First-principles data

Q: What does DFT (r2SCAN) give for AcPaNi2Si2 [P-3m1]?
A: The Im ε_inter at ħω = 3 eV is 12 and the Im ε_inter at ħω = 5 eV is 8.5.

Q: What does r2SCAN+rVV10 give for C12H12CdCl2N4 [P-1]?
A: The ΔHf is -0.2 eV per atom.

Task: estimate the r2SCAN+rVV10 result for Ba2LaIn2Sb4 [C2/m].
Answer: reflectance at 450 nm 45 %, reflectance at 550 nm 41 %, reflectance at 633 nm 38 % and reflectance at 650 nm 38 %

Task: estimate the DFT (r2SCAN) result for hexagonal chromium disilicide.
Answer: band gap pressure coefficient 2.0 meV/GPa, calculated V(dE_g/dV) -0.43 eV, calculated slope of the minimum direct gap vs. ln(V/V0) -1.20 eV and bulk modulus 216 GPa
Experiment gives it a bulk modulus of 172 GPa (single crystal).

Task: estimate the r2SCAN+rVV10 result for Sr5OSe4 [I4].
Answer: splitting of the top two valence bands 0.00 eV

Q: What does r2SCAN+U give for BaV10O15 [Cmce]?
A: The C11 is 289 GPa, the C12 is 112 GPa, the C13 is 125 GPa, the C22 is 272 GPa, the C23 is 126 GPa and the C33 is 286 GPa.

Q: What does r2SCAN+rVV10 give for DyAl3Cl12 [P3112] (remark: 4f levels left out)?
A: The calculated band gap Eg is 4.7 eV.

Task: estimate the DFT (r2SCAN) result for La8PtCu2 [C2/m].
Answer: C11 53.5 GPa, C12 38.2 GPa, C13 36.9 GPa, C22 53.1 GPa, C23 31.4 GPa and C33 57.4 GPa

Q: What does r2SCAN+rVV10 give for C13H4F5N [P-1]?
A: The splitting of the top two valence bands is 0.10 eV.

Q: What does DFT (r2SCAN) give for ordered Ba0.25Ca0.75Al2 [R3m]?
A: The Im ε_inter at ħω = 3 eV is 12 and the Im ε_inter at ħω = 5 eV is 4.7.

Q: What does r2SCAN+rVV10 give for BaSrRh2Ge2 [P4mm]?
A: The real part of the relative permittivity at 633 nm is -1.3 and the imaginary part of the relative permittivity at 633 nm is 13.

Q: What does DFT (r2SCAN) give for KLiSi2O5 [P21]?
A: The bulk modulus is 46 GPa.

Q: What does DFT (r2SCAN) give for LaRhPtP2 [P4/nmm] (remark: metallic, and in good metals electrons carry most of the heat)?
A: The K/G is 2.31, the longitudinal wave speed cL is 5.08 km/s, the transverse sound velocity is 2.66 km/s, the average elastic wave velocity vm is 2.98 km/s, the Debye temp. is 341 K and the amorphous limit of the lattice thermal conductivity is 0.86 W m⁻¹ K⁻¹.

Q: What does r2SCAN+SOC give for KIn(SO4)2 [C2/m]?
A: The valence-band spin-splitting energy is 0.00 meV, the valence-band spin-splitting coefficient α is 0.00 eV Å, the conduction band spin-splitting energy is 0.00 meV and the k-linear conduction-band spin-splitting coefficient is 0.00 eV Å.

Task: estimate the r2SCAN+U+rVV10 result for CsWCl6 (cesium hexachlorotungstate(V)) [R-3].
Answer: conduction-band density-of-states effective mass 16 m_0, conduction-band effective DOS at 300 K 1.6e+21 per cm³, energy offset of the next same-spin conduction band 0.00 eV, hole effective mass 41 m_0, hole density-of-states effective mass 18 m_0 and effective density of states for holes at T = 300 K 1.9e+21 per cm³

Q: What does DFT (r2SCAN) give for La3IrPt2 [C2/m]?
A: The reflectance at 450 nm is 39 %, the reflectance at 550 nm is 35 %, the reflectance at 633 nm is 35 % and the reflectance at 650 nm is 37 %.